| Formula | Symmetry | Case | Theory | Remark | Result | experiment |
|---|---|---|---|---|---|---|
| YGeNO2 | Imma, #74 | - | BEEF-vdW | - | calculated smallest direct gap 1.284 eV | - |
| TiMo3Si2C6 | P3m1, #156 | +0.75% [0001] uniaxial strain | r2SCAN-L | - | volume 12.1 Å³ per atom | - |
| Pt5GaP (platinum gallium phosphide) | P4/mmm, #123 | -4.5% [110] uniaxial strain | r2SCAN | - | lowest optical phonon at the zone centre (negative if imaginary) 57.81 cm⁻¹ | - |
| Fr4CuBr3 (francium copper bromide) | Cmmm, #65 | - | HSE06 | without LO-TO splitting | top optical phonon 75 cm⁻¹ | - |
| LaAuIn5 | P4/mmm | - | SevenNet-l3i5 (machine-learned potential) | - | lowest optical phonon at the zone centre (negative if imaginary) 34.83 cm⁻¹ | - |
| LaPtP | P-6m2 | - | PET-OMAD-S (machine-learned potential) | - | volume 20.6 Å³ per atom | - |
| CsRbK2MgAs2 | R3m | - | HSE06 | - | energy of formation -0.46 eV per atom | - |
| 1T-Gd2CCl2 | P-3m1, #164 | - | r2SCAN+D3(BJ) | - | volume 22.4 Å³ per atom | volume = 23.20 Å³/atom (diffraction) |
| Rh-Ni-Cu compound RhNiCu2 | Pmm2, #25 | - | HSE06 | - | density of states within about 0.2 eV of the Fermi level 0.347 states/eV per atom; spin polarisation near the Fermi level -27.13 %; largest spin moment on one atom 1.080 μB | - |
| Sc-Ir-Cu compound Sc3Ir2Cu | P4/mmm, #123 | - | PBEsol | - | elastic constant C44 74.30 GPa; Drude plasma energy (mean over directions) 4.681 eV; Drude plasma energy (in the basal plane) 4.433 eV; Drude plasma energy (along c) 5.140 eV; resistivity times mean free path, ρλ (mean over directions) 13.47 10⁻¹⁶ Ω m²; resistivity times mean free path, ρλ (in the basal plane) 14.69 10⁻¹⁶ Ω m² | - |
| Hf-Nb-Cu compound HfNbCu | P4/nmm, #129 | - | r2SCAN | - | resistivity from phonons at 300 K (in the basal plane) 20.77 μΩ cm; resistivity from phonons at 300 K (along c) 55.74 μΩ cm; electron-phonon coupling constant λ 0.687; electrons' mean free path at 300 K 3.725 nm | - |
| Ca3Se2Te | P-3m1, #164 | - | HSE06 | - | calculated smallest direct gap 3.247 eV | - |
| Ca-Cu compound CaCu5 | F-43m, #216 | - | rSCAN | - | energy of formation -0.03 eV per atom | - |
| In3GaAs4 | P-4m2 | +1.5% biaxial strain in the (110) plane | BEEF-vdW | - | lowest optical phonon at the zone centre (negative if imaginary) 42.42 cm⁻¹ | - |
| BSe | Fmm2, #42 | - | LDA | doubtful: it includes the strain energy of another functional's geometry | energy of formation -0.13 eV per atom | - |
| Cs2CdZnF6 | Fm-3m | - | r2SCAN | - | highest zone-centre vibration of the computed cell 453.3 cm⁻¹ | - |
| Ta3B4 (tantalum boride) | Immm, #71 | - | AM05 | - | density of states within about 0.2 eV of the Fermi level 0.262 states/eV per atom | - |
| CsMg4As3 (cesium magnesium arsenide) | P4/mmm, #123 | - | PET-OMAD-S (machine-learned potential) | - | volume 26.2 Å³ per atom | - |
| Cu-Ga compound Cu2Ga | P-3m1, #164 | - | PBEsol | - | bulk modulus 141 GPa | - |
| K2RbYI6 (potassium rubidium yttrium iodide) | R3, #146 | - | WC | doubtful: it includes the strain energy of another functional's geometry | energy of formation -1.84 eV per atom | - |
| CuHgAs | P63mc | - | LAK | - | density of states within about 0.2 eV of the Fermi level 0.334 states/eV per atom | - |
| In2Al4AsPSb4 | Cm | - | MS0 | doubtful: the gap is so narrow that the bands may be inverted | mean electron mass 0.11 electron masses | - |
| K2SrSiO4 | I-42m, #121 | - | HSE06 | - | calculated smallest direct gap 5.099 eV | - |
| ScNb5 | Cmmm | - | PET-MAD-S 1.6 (machine-learned potential) | - | lowest optical phonon at the zone centre (negative if imaginary) 109.5 cm⁻¹ | - |